DFT results

crystal; space group; case; measured; functional; result
Cu3Au-type PdCu3; -; -3% strain along [111], no Poisson relaxation; -; MEAM (force field); "elastic strain energy 9.672 meV/atom; uniaxial stress (tension positive) -8.893 GPa"
Cs2KTiF6; Fm-3m; -; -; DFT-LDA; "degree of spin polarisation around EF 100 %; maximum spin magnetic moment on a single atom 0.700 μ_B"
CsKGe2P2; P3m1; -; -; PET-OMat-S (machine-learned potential); "elastic tensor component C44 20.15 GPa; Voigt-Reuss-Hill Poisson ratio ν_VRH 0.233; vL (polycrystal) 3.973 km/s; polycrystalline transverse sound velocity 2.345 km/s; Debye temperature ΘD from the average sound velocity 255.2 K"
Al4PNSb2; I-42m; -; -; SCAN; density of states N(E) averaged over approximately EF ± 0.4 eV 0.107 states/eV per atom
Mn4RuGe; Cmmm; -; -; MACE-MPA-0 (machine-learned potential); wavenumber of the lowest-lying optical phonon at the Brillouin zone centre (negative if imaginary) 90.57 cm^-1
Ca2Au2Ga3Al; Cm; -; -; r2SCAN meta-GGA; V/N 19.6 A^3/atom
C12H14N2O2Se4; P21/c; -; -; HSE06+D3; calculated Eg 1.83 eV
Mg2Ge2S3Se; C2/m; -; -; SevenNet-0 (machine-learned potential); formation energy -0.75 eV/atom
C12H24N2Se2; P-1; -; -; rVV10; formation energy -0.16 eV/atom
LaAuSb; P63/mmc; -; a = 4.638, c = 16.831 Å (YPtAs-type hexagonal, 298 K, synchrotron powder XRD); r2SCAN meta-GGA; "cell length a 4.680 angstrom; length of lattice vector c 17.17 angstrom; ρ 9.334 g/cm3; ⟨dNN⟩ 2.961 angstrom"
Ni3AgCu2In2; R3m; -; -; MACE-MPA-0 (machine-learned potential); wavenumber of the lowest-lying optical phonon at the Brillouin zone centre (negative if imaginary) 59.11 cm^-1
Pd2HfGe2; I4/mmm; -; -; SevenNet-l3i5 (machine-learned potential); "elastic tensor component C11 102.8 GPa; elastic tensor component C12 189.9 GPa; elastic tensor component C13 132.7 GPa; elastic tensor component C33 230.8 GPa; elastic tensor component C44 5.68 GPa"
Na2HfCl4Br2; C2/m; -; -; GGA-PBEsol; formation energy -1.76 eV/atom
LaPdSn2; Pnma; -; -; GGA-PBEsol; formation energy -0.79 eV/atom
Zr3PtGa5; P-62m; -; -; MACE-MPA-0 (machine-learned potential); formation energy -0.69 eV/atom
HgInTeI; P3m1; -0.8% (0001) biaxial strain; -; DFT-LDA; me* 0.10 m_e